Computed values

Q: What does r²SCAN give for ordered CuGaSe0.5Te1.5 (C2) (-3.6% (001) biaxial strain)?
A: The volume is 25 Å³/atom.

Q: What does r²SCAN give for ordered Y3Al0.5Ga0.5N (Fm-3m)?
A: The volume is 21 Å³/atom.

Q: What does r²SCAN give for ordered Sn0.5Ge0.5C3 (P3m1)?
A: The volume is 10 Å³/atom.

Q: What does r²SCAN give for ordered Mg0.8Zn0.2S0.4Se0.6 (Imm2)?
A: The volume is 24 Å³/atom.

Q: What does HSE06+D3(BJ) give for SnTi3S8 (tin titanium sulfide) (C2/m)?
A: The volume is 19 Å³/atom.

Q: What does GGA-PBEsol give for EuGe2-type barium disilicide (-0.75% (10-10) biaxial strain)?
A: The volume is 24 Å³/atom.
Measurements on unstrained BaSi2 (P-3m1) find a volume of 25.20 Å³/atom (diffraction).

Task: estimate the PET-OMat-S (machine-learned potential) result for Hg2Cd4SeTe5 (P3m1).
Answer: volume 35 Å³/atom

Task: estimate the GGA-PBEsol result for Li2CdSiSe2STe (Cm) (+1.6% (001) biaxial strain).
Answer: volume 24 Å³/atom